Calculated properties

Compound & Symmetry & System & experiment & Method & Remark & Result \\
\hline
Cu2CdGeSeTe3 & Cm & +1.5% biaxial strain in the (001) plane & - & PBEsol & - & cell volume per atom 26.8 Å³/atom \\
K2HfCl4Br2 & I4/m & - & - & PBEsol & - & calculated energy gap 3.72 eV \\
rhombohedral Al$_2$In$_2$Sc$_3$N$_7$ & R$\bar{3}$m & - & - & PBEsol & - & harmonic mean of the directional hole effective masses 0.571 m₀; G$_{Hill}$ 139.7 GPa; VRH Young's modulus 344.0 GPa; elastic stiffness coefficient c$_{11}$ 410.2 GPa; elastic stiffness coefficient c$_{12}$ 127.3 GPa \\
BaSF & C2/m & - & - & r2SCAN & without LO-TO splitting & top zone-centre optical mode 496 cm-1 \\
hexagonal-diamond Ge & - & under uniaxial strain of -2% in the [1$\bar{1}$00] direction & unstrained Ge (Fd-3m): volume 22.63 Å³/atom (diffraction) & PBEsol & - & cell volume per atom 22.7 Å³/atom \\
orthorhombic BiF$_3$ & Cmcm & - & BiF3 (phase not stated): refractive index 1.74 (at 589 nm) & G0W0+BSE & - & electron–hole binding energy of the lowest direct excitonic state 0.715 eV; E$_{opt}$ (first bright exciton) 7.171 eV; n at 589 nm including e–h interaction 1.892 \\
Sc6In2GaS3 & C2/m & - & - & r2SCAN & - & formation energy per atom -1.34 eV/atom \\
TiPd5Zn & P4/mmm & - & - & PET-OMat-S (machine-learned potential) & - & G$_{Hill}$ 51.04 GPa; VRH Young's modulus 136.0 GPa; elastic stiffness coefficient c$_{11}$ 201.1 GPa; elastic stiffness coefficient c$_{12}$ 99.26 GPa; elastic stiffness coefficient c$_{13}$ 118.4 GPa; elastic stiffness coefficient c$_{33}$ 150.9 GPa \\
cubic In$_4$Sb$_3$Bi & P$\bar{4}$3m & (001) biaxial strain, ε = +3% & - & LDA+SOC & - & E$_{strain}$ 10.12 meV atom⁻¹; half-trace of the in-plane stress tensor (compression negative) 1.522 GPa \\
orthorhombic Al$_3$PdTaTi & Amm2 & - & - & r2SCAN & - & electron-phonon coupling constant λ 0.319; electronic mean free path at T = 300 K 8.939 nm \\
monoclinic Ga$_2$Al$_2$In$_3$SbAs$_6$ & Cm & - & - & r2SCAN & - & mean bond length at the Ga site for 4-fold coordination 2.510 Å; mean bond length at the Al site for 4-fold coordination 2.485 Å \\
rhombohedral Y$_4$Ca$_2$SO$_7$ & R3m & - & - & r2SCAN+D3(BJ)-ATM & - & calculated lowest direct bandgap 3.970 eV \\
monoclinic MgCa$_5$SSe$_5$ & Cm & - & - & PBEsol & - & harmonic mean of the directional hole effective masses 0.393 m₀; G$_{Hill}$ 35.80 GPa; VRH Young's modulus 88.22 GPa; highest Γ-point phonon frequency of the simulation cell 267.6 cm-1; mixing energy relative to Mg$_6$SSe$_5$ and Ca$_6$SSe$_5$ in the C2/m structure 17.51 meV atom⁻¹; Poisson's ratio (Hill) 0.232 \\
hexagonal WZrC & P$\bar{6}$2m & - & - & rev-vdW-DF2 & - & electronic DOS in a window of about ±0.2 eV centered on the Fermi energy 0.734 states/eV per atom \\
Cu3PS4 & P-43m & on the lattice of Cu3PSe4 & - & r2SCAN & - & electronic DOS in a window of about ±0.2 eV centered on the Fermi energy 0.179 states/eV per atom \\
trigonal Al$_3$Cu$_2$ & P$\bar{3}$m1 & +2% strain along the [11$\bar{2}$0] axis, no transverse cell relaxation & - & PBEsol & without LO-TO splitting & top zone-centre optical mode 351 cm-1 \\
orthorhombic Zn$_2$CdSe$_3$ & Imm2 & under 2 GPa & - & HSE06 & - & calculated lowest direct bandgap 2.087 eV \\
NaBeAs & P4/nmm & - & - & PET-OMat-S (machine-learned potential) & without LO-TO splitting & top zone-centre optical mode 512 cm-1 \\
monoclinic Sn$_7$Ge & Cm & under 6 GPa & - & r2SCAN & - & cell volume per atom 30.3 Å³/atom \\
monoclinic PtTaGe & P2$_1$/m & - & - & HSE06 & - & electronic DOS in a window of about ±0.2 eV centered on the Fermi energy 0.284 states/eV per atom \\
monoclinic ZrCaP$_2$O$_8$ & C2/m & - & - & MACE-MPA-0+D3(BJ) (machine-learned potential) & - & lowest zone-centre optic mode frequency (negative when imaginary) 52.90 cm-1 \\
orthorhombic Al$_3$P$_2$As & Imm2 & (001) biaxial strain, ε = +0.8% & - & r2SCAN & - & cell length a 3.950 Å; cell length b 11.84 Å; lattice parameter c 5.493 Å; density 2.815 g/cm3; mean nearest-neighbour distance 2.388 Å; min. Al–1NN distance 2.376 Å \\
tetragonal Al$_2$W$_2$Nb$_3$Ti & I4mm & - & - & SCAN & doubtful: it includes the strain energy of another functional's geometry & formation energy per atom -0.21 eV/atom \\
rhombohedral ZnCdLi$_2$Sb$_2$ & R3m & - & - & PET-MAD-S 1.6 (machine-learned potential) & - & lowest zone-centre optic mode frequency (negative when imaginary) 41.29 cm-1; lattice thermal conductivity at 300 K, averaged over x, y and z 3.662 W/mK; lattice thermal conductivity κ$_⊥$ (normal to c) at 300 K 3.843 W/mK; c-axis component of the lattice thermal conductivity tensor at 300 K 3.299 W/mK; mean κ$_{lat}$ of the monoisotopic crystal at T = 300 K 3.699 W/mK \\
trigonal Nb$_4$S$_3$Se$_5$ & P3m1 & under uniaxial strain of -1.2% in the [1$\bar{1}$00] direction & - & v2-sregTM & - & electronic DOS in a window of about ±0.4 eV centered on the Fermi energy 0.718 states/eV per atom \\
Pt2Ni4Al3Ge3 & I4/mmm & - & - & MS-B86bl & - & formation energy per atom -0.47 eV/atom \\
monoclinic Ga$_3$Al$_3$InP$_4$Sb$_3$ & Cm & +3% (001) biaxial strain, out-of-plane dimension fixed & - & r2SCAN & without LO-TO splitting & top zone-centre optical mode 389 cm-1 \\
calcite CaCO$_3$ & - & - & volume 12.23 Å³/atom (298 K, diffraction) & MS0 & - & cell volume per atom 12.5 Å³/atom \\
Heusler NbCo2Al & Fm-3m & - & - & HSE06 & - & lowest zone-centre optic mode frequency (negative when imaginary) 213.8 cm-1 \\
cubic NiRhMo$_6$ & Pm$\bar{3}$ & - & - & MS1 & - & cell volume per atom 14.7 Å³/atom \\
orthorhombic Ge$_3$TiO$_8$ & Pmmm & - & - & HSE06 & - & calculated energy gap 3.04 eV \\
Ti2Sn & I4/mmm & - & - & N12 & without LO-TO splitting & top zone-centre optical mode 286 cm-1 \\